Simulation summary

SbNO (Cc)
functional: BEEF-vdW
remark: without LO-TO splitting
top zone-centre optical mode: 812 1/cm

Ga6NP4As (P3m1)
functional: PET-OMAD-S (machine-learned potential)
lowest Γ-point phonon frequency excluding acoustic modes (imaginary reported as negative): 43.32 1/cm

A15 V3Ir
functional: hybrid DFT (HSE06)
density of states within about 0.2 eV of the Fermi energy: 0.341 states/eV per atom

CaCP2 (R-3m)
functional: PET-MAD-S 1.6 (machine-learned potential)
Hill-averaged shear modulus GH: 6.07 GPa
aggregate Young's modulus Y (VRH): 17.18 GPa
elastic stiffness c11: 35.63 GPa
elastic stiffness c12: 22.40 GPa
elastic stiffness c13: 32.71 GPa
elastic stiffness c33: 99.61 GPa

GaAlN2 (Pmmn), at a pressure of 4 GPa
functional: DFT (PBEsol)
lowest Γ-point phonon frequency excluding acoustic modes (imaginary reported as negative): 157.8 1/cm
isotropic average of the lattice thermal conductivity tensor at 300 K: 20.71 W/(m K)
average lattice thermal conductivity of the isotopically pure crystal at 300 K: 20.84 W/(m K)

YTlSnI6 (P312)
functional: DFT (PBEsol)
harmonic average of the effective mass of holes over crystal directions: 2.144 m₀
Hill-averaged shear modulus GH: 4.49 GPa
aggregate Young's modulus Y (VRH): 12.19 GPa
elastic stiffness c11: 24.73 GPa
elastic stiffness c12: 15.76 GPa

RbAgTl2BrCl3 (Pm)
functional: DFT (r2SCAN)
lowest Γ-point phonon frequency excluding acoustic modes (imaginary reported as negative): 22.41 1/cm
average electronic part of the relative permittivity: 3.506
static refractive index n(0) averaged over directions: 1.872

FePtAl2 (P4/mmm)
functional: EAM (force field)
elastic stiffness c11: 45.92 GPa
elastic stiffness c12: 117.0 GPa
elastic stiffness c13: 119.1 GPa
elastic stiffness c33: 213.1 GPa
elastic stiffness c44: 51.86 GPa

rock-salt NaBr
functional: DFT (PBEsol)
atomic volume: 25.9 Å3/atom
experiment: volume 26.65 Å³/atom (305 K, diffraction)

MgZn5S4Se2 (P3m1), +1% (0001) biaxial strain
functional: DFT (PBEsol)
lowest Γ-point phonon frequency excluding acoustic modes (imaginary reported as negative): 34.53 1/cm
average electronic part of the relative permittivity: 6.100
static refractive index n(0) averaged over directions: 2.470
ne − no: -0.024

Si3C (R3m), at a pressure of 7.5 GPa
functional: DFT (r2SCAN)
remark: doubtful: the k-mesh, or the interpolation on it, may be too coarse
resistivity–mean free path product in the basal plane: 14.17 10⁻¹⁶ Ω m²
out-of-plane (c-axis) ρλ product: 18.38 10⁻¹⁶ Ω m²

LiBaOH (P4/nmm)
functional: DFT (PBEsol)
remark: without LO-TO splitting
top zone-centre optical mode: 907 1/cm